DFT results

TPSS gives BaNi₂V₂O₈ [R3̄, No. 148] a conduction-band effective mass of 4.68 m_e.

hybrid DFT (HSE06) gives cubic ZrO₂ a computed Eg (direct) of 5.483 eV. In the lab, ZrO2 (monoclinic, P21/c) shows a smallest direct gap of 5.3 eV (electron energy loss spectroscopy).

hybrid DFT (HSE06) gives TiGe [F-43m] a computed Eg (direct) of 0.669 eV.

SevenNet-l3i5 (machine-learned potential) gives ScNbO₄ [P4̄m2, No. 115] a ΔHf of -2.8 eV atom⁻¹.